Simulation summary

Experiment gives Cd4P2I3 (Pbca) a volume of 28.83 Å³/atom (diffraction). At the OFR2 level, Cd4P2I3 [Pbca] shows a cell volume per atom of 28.6 Å^3/atom.
According to PBE0, Sr₂Bi₂O₅ [No. 62] has a cell volume per atom of 19.1 Å^3/atom.
Experiment gives AgInS2 (I-42d) a volume of 24.16 Å³/atom (diffraction). At the vdW-DF2 level, chalcopyrite AgInS₂ shows a cell volume per atom of 27.5 Å^3/atom.
In the lab, GdPd3 (Pm-3m) shows a volume of 16.98 Å³/atom (diffraction). According to PBE0, GdPd₃ [No. 221] has a cell volume per atom of 17.5 Å^3/atom.